{"compound": "Al3NPAs", "space_group": "P3m1", "system": "+2% biaxial strain in the (0001) plane", "method": "r2SCAN meta-GGA", "remark": "without LO-TO splitting", "highest zone-center phonon [cm⁻¹]": 693}
{"compound": "MgLu", "space_group": "Pm-3m", "method": "GGA-PBEsol", "density of states within about 0.2 eV of the Fermi level [states/eV per atom]": 1.119, "mean Fermi velocity [10⁵ m/s]": 3.660}
{"compound": "NbTi₃Si₄", "space_group": "Pmmm", "method": "PET-OMAD-S (machine-learned potential)", "bulk modulus [GPa]": 139}
{"compound": "HgZn₄Te₅", "space_group": "I-4", "method": "vdW-DF-cx", "hole mass (harmonic mean over directions) [m_e]": 0.132}
{"compound": "AgC12", "space_group": "P6/mmm", "method": "rev-vdW-DF2", "formation energy [eV per atom]": 0.14}
{"compound": "VAsCl", "space_group": "Amm2", "system": "-0.8% uniaxial strain along [001]", "method": "PBE+D3(BJ)", "lattice constant a [Å]": 13.25, "lattice constant b [Å]": 3.117, "lattice constant c [Å]": 5.107, "density [g/cm³]": 5.080, "mean distance to the nearest neighbour [Å]": 2.470, "shortest distance from Cl to its first shell of neighbours [Å]": 2.369}
{"compound": "hexagonal alpha-Al₂S₃", "system": "+1% biaxial strain in the (0001) plane", "method": "GGA-PBE", "energy relative to the unstrained cell [meV/atom]": 0.754, "mean in-plane stress, positive in tension [GPa]": 0.541}
{"compound": "LaAl₂B", "space_group": "P6₂22", "system": "+2% uniaxial strain along [11-20]", "method": "r2SCAN+rVV10", "calculated band gap [eV]": 0.00}
{"compound": "MgZnO₂", "space_group": "R-3m", "system": "-4.5% biaxial strain in the (0001) plane, other dimensions held", "method": "SevenNet-0 (machine-learned potential)", "energy relative to the unstrained cell [meV/atom]": 52.42, "mean in-plane stress, positive in tension [GPa]": -21.13}
{"compound": "Ba2ZrSnO6", "space_group": "Fm-3m", "system": "+3.6% shear strain between [001] and [110]", "method": "HSE06@PBE", "calculated band gap [eV]": 5.97, "lab value": "unstrained BaZr0.5Sn0.5O3 (alloy, Pm-3m): band gap 4.2 eV (UV-vis diffuse reflectance at room temperature)"}
{"compound": "GaPO₄", "space_group": "I-4", "method": "BLYP", "volume [Å³ per atom]": 16.2, "lab value": "GaPO4 (P3121): volume 12.74 Å³/atom (293 K, diffraction)"}
{"compound": "CrTiCN", "space_group": "Pmmm", "method": "GGA-PBEsol", "volume [Å³ per atom]": 9.1}
{"compound": "Ta₂NbN₃", "space_group": "P-62m", "method": "r2SCAN meta-GGA", "formation energy [eV per atom]": -1.38}
{"compound": "Zn₄Se₃Te", "space_group": "P3m1", "method": "r2SCAN meta-GGA", "hole mass (harmonic mean over directions) [m_e]": 0.315}
{"compound": "GaAl₂N₃", "space_group": "C222", "system": "at 7.5 GPa", "method": "GGA-PBEsol", "electron effective mass [electron masses]": 0.37}
{"compound": "AgBiO₂", "space_group": "C2/m", "system": "+2.4% uniaxial strain along [001]", "method": "HSE06@PBE", "calculated smallest direct gap [eV]": 3.119}
{"compound": "Pb₄CGe₃", "space_group": "Amm2", "method": "GGA-PBEsol", "volume [Å³ per atom]": 28.1}
{"compound": "YAgO₃", "space_group": "P6₃cm", "method": "PET-OMat-S (machine-learned potential)", "volume [Å³ per atom]": 14.0}
{"compound": "MgZn2O3", "space_group": "Imm2", "system": "+2% biaxial strain in the (001) plane", "method": "mBJ", "calculated smallest direct gap [eV]": 3.229, "lab value": "MgZn2O3 (alloy, P63mc): band gap 3.99 eV (film, optical transmission)"}
{"compound": "Ba2GaTaN4", "space_group": "P4mm", "method": "GGA-PBEsol", "remark": "doubtful", "electron effective mass [electron masses]": 0.35}
{"compound": "Ti₂Pt₂GeSi", "space_group": "R3m", "system": "+2% biaxial strain in the (11-20) plane", "method": "GGA-PBEsol", "strain normal to the (11-20) plane [%]": -1.754}
{"compound": "Sr₂ZrHfO₆", "space_group": "Amm2", "system": "at 2 GPa", "method": "AM05", "calculated smallest direct gap [eV]": 3.762}
{"compound": "CsCl-type RuAl", "system": "-2.4% uniaxial strain along [110]", "method": "GGA-PBE", "density [g/cm³]": 7.931, "mean distance to the nearest neighbour [Å]": 2.569, "shortest distance from Ru to its first shell of neighbours [Å]": 2.569, "longest distance from Ru to its first shell of neighbours [Å]": 2.616, "mean transverse strain [%]": 0.678, "lab value": "unstrained RuAl (CsCl type (B2), Pm-3m): density 7.87 g/cm³ (theoretical density)"}
{"compound": "TiMo₃Te₈", "space_group": "P-6m2", "method": "rVV10", "elastic constant C33 [GPa]": 44.95, "elastic constant C44 [GPa]": 13.49}